Calculated properties

According to r2SCAN0, orthorhombic MgZn₃Se₂Te₂ [#35] (remark: doubtful) has an extinction coefficient at 589 nm of 0.000. At the GW (G₀W₀@HSE06) level, Ge2Se5 [C2/m] shows a calculated band gap of 1.67 eV. At the DFT (PBEsol) level, trigonal ordered In₀.₅Al₀.₅As [#156] shows a volume of 25.5 Å³/atom. According to DFT (r2SCAN), orthorhombic Ag₃CuAl₂ [#38] (remark: doubtful: it includes the strain energy of another functional's geometry) has an energy of formation of -0.06 eV/atom. At the DFT (r2SCAN) level, rhombohedral Hf₂Zr₂C₃O [#166] (at 15 GPa) shows a density of states within about 0.2 eV of the Fermi level of 0.270 states/eV per atom. At the DFT (r2SCAN) level, cubic Ge₇C [#215] shows an energy of formation of 0.30 eV/atom. At the GLLB-SC level, 3R-CuCNS (-0.8% uniaxial strain along [11-20]) (remark: doubtful) shows a mean electron mass of 1.68 m_e. At the hybrid DFT (HSE06) level, monoclinic Ti₅Co₂ [#15] (remark: doubtful: the average over energy may be far from the value at the Fermi level itself, and can even change the other way) shows a density of states within about 0.4 eV of the Fermi level of 0.392 states/eV per atom. According to rev-vdW-DF2, OsCl4 [Cmmm] has a lattice constant a of 7.949 Å, a lattice constant b of 8.110 Å, a lattice constant c of 3.593 Å, a density of 4.761 g/cm³ and a mean distance to the nearest neighbour of 2.318 Å. Experiment gives it a = 7.929, b = 8.326, c = 3.56 Å (experimental cell quoted from Inorg. Chem. 16, on the paper's own axes). Experiment gives OsCl4 (cubic, P4332) a density of 4.38 g/cm³. At the rev-vdW-DF2 level, monoclinic Zr₃TaSe₈ [#12] shows a density of states within about 0.4 eV of the Fermi level of 0.333 states/eV per atom. At the MACE-MPA-0 (machine-learned potential) level, orthorhombic Co₂Zn₂CdSn [#38] shows an energy of formation of 0.00 eV/atom. At the DFT (r2SCAN) level, ZnCdH4F8 [F222] shows an energy of formation of -2.01 eV/atom. At the LDA+U level, a 2D slab of WTeO₆ shows a calculated band gap of 0.00 eV. At the r2SCAN+rVV10 level, monoclinic FeCo₃Pt [#11] shows a net moment of 1.79 μB/atom. According to DFT (PBEsol), tetragonal CuHfN₂ [#141] has a density of states within about 0.2 eV of the Fermi level of 0.418 states/eV per atom. According to r2SCAN+D3(BJ), orthorhombic CN₆O [#62] (+2.25% biaxial strain in the (001) plane, other dimensions held) has a mean distance to the nearest neighbour of 1.180 Å, a shortest distance from C to its first shell of neighbours of 1.218 Å and a longest distance from C to its first shell of neighbours of 1.218 Å. At the DFT (PBEsol) level, Lu2IrCo [P4/mmm] (at 2.5 GPa) shows a reflectance at 589 nm of 48.96 %, a refractive index at 589 nm of 2.373, an extinction coefficient at 589 nm of 2.687, a refractive index at 193 nm of 1.815 and an extinction coefficient at 193 nm of 2.401. According to DFT (r2SCAN), orthorhombic TiMo [#59] has a bulk modulus of 175 GPa. According to SevenNet-0 (machine-learned potential), MoN [Pm-3m] has a volume of 11.7 Å³/atom. Experiment gives MoN (P63mc) a volume of 10.01 Å³/atom (diffraction). At the mTASK level, Cs2FeBrF6 [I4/mmm] (spins alternating (110) planes) shows a net moment of 0.00 μB/atom. According to DFT (r2SCAN), Ta5VAg2 [P-4m2] has a volume of 17.3 Å³/atom. At the AM05 level, orthorhombic TcPt₃O₆ [#65] (remark: doubtful: the result may owe much to the strain of another method's geometry) shows a density of states within about 0.2 eV of the Fermi level of 0.426 states/eV per atom. According to DFT (r2SCAN), HfS2 [Pca21] has a density of 6.840 g/cm³, a mean distance to the nearest neighbour of 2.519 Å, a lattice constant a of 6.356 Å, a lattice constant b of 6.038 Å, a lattice constant c of 6.138 Å and a mean distance from the S site to its first shell of neighbours of 2.605 Å. When HfS2 (P-3m1) is measured, the density is 6.03 g/cm³. At the r2SCAN+D3(BJ) level, HfTa2Te6 [C2/m] (at 2 GPa) shows a longest distance from Hf to its first shell of neighbours of 2.840 Å and a change in volume of -5.221 %. According to HSE06+D3, tetragonal carbon dioxide (CO₂) [#136] (at 1.5 GPa) has a calculated smallest direct gap of 8.976 eV. At the hybrid DFT (HSE06) level, orthorhombic ordered Mg₀.₅Zn₀.₅S [#26] (-3.6% uniaxial strain along [010], other dimensions held) shows a mean electron mass of 0.24 m_e. According to DFT (LDA), In6Te2S [C2/m] (remark: doubtful: it includes the strain energy of another functional's geometry) has an energy of formation of -0.25 eV/atom. According to PBEsol+DMFT, tetragonal Tl₂CuCl₂Br₂ [#139] has a calculated band gap of 0.00 eV. According to DFT (r2SCAN), hexagonal HfRuGe [#187] has a bulk modulus of 187 GPa. At the hybrid DFT (HSE06) level, tetragonal AgCd₂AlS₄ [#121] shows a volume of 23.4 Å³/atom. At the PET-OMat-S (machine-learned potential) level, tetragonal CoCuAl₂ [#123] shows a lowest optical phonon at the zone centre (negative if imaginary) of 148.6 cm⁻¹. At the HSE06+D3 level, trigonal InSiS₃ [#162] (+2% uniaxial strain along [1-100]) shows a mean transverse strain of -0.461 %.